DFT-r2SCAN gives rock salt scandium monohydride a volume of 12 Å³/atom. DFT-r2SCAN gives TlNi₃O₆ (space group #12) a volume of 12 Å³/atom. DFT-HSE06 gives BiGaO₄ (space group #65) a volume of 12 Å³/atom. DFT (LDA) gives Mg₃Rh₃Ga (space group #107) a volume of 15 Å³/atom. DFT-r2SCAN gives TiNb2C2 (space group R-3m) a volume of 13 Å³/atom. DFT-PBEsol gives SrMg₆In₄ (space group #187) a volume of 25 Å³/atom. DFT-r2SCAN gives rutile hafnium(IV) oxide (space group #136) (spin polarisation off) a volume of 13 Å³/atom. Measurements on HfO2 (P21/c) find a volume of 11.53 Å³/atom (diffraction). DFT-PBEsol predicts that Hg₄MnTe₄Se (space group #82) has a volume of 32 Å³/atom. DFT-r2SCAN gives Y₃Fe₂Ga₃O₁₂ garnet a volume of 12 Å³/atom. DFT-r2SCAN gives Zr₂CN (space group #123) a volume of 13 Å³/atom. DFT-r2SCAN predicts that CoGeTe (space group #61) has a volume of 18 Å³/atom. DFT-r2SCAN gives LaSc₂Si₄ (space group #71) a volume of 20 Å³/atom. DFT-r2SCAN gives Ta₃Al (space group #63) a volume of 17 Å³/atom. DFT-r2SCAN gives LiAu₅Zn₂ (space group #55) a volume of 16 Å³/atom. DFT-HSE06 predicts that PbTi(BO₃)₂ (space group #148) has a volume of 11 Å³/atom. DFT-r2SCAN predicts that ScHf₄TaGe₄ (space group #83) has a volume of 18 Å³/atom. DFT-r2SCAN gives SiPN₃ (space group #9) a volume of 11 Å³/atom. DFT-r2SCAN gives Sr₂Pd₃Sb₃ (space group #71) a volume of 25 Å³/atom. r2SCAN+rVV10 predicts that Ag₈Hg₇WSb₈Se₁₆ (space group #1) has a volume of 27 Å³/atom. r2SCAN+rVV10 predicts that Cs₂AsTe₃ (space group #14) has a volume of 42 Å³/atom. DFT-r2SCAN predicts that pentaniobium trisilicide (space group #140) has a volume of 16 Å³/atom. Experiment gives it a volume of 15.91 Å³/atom (diffraction). DFT-r2SCAN predicts that Ba₂PdCu (space group #59) has a volume of 32 Å³/atom. DFT-PBEsol gives TaSe₄ (space group #124) a volume of 22 Å³/atom. r2SCAN+rVV10 gives K2SnP2 (space group Ibam) a volume of 31 Å³/atom.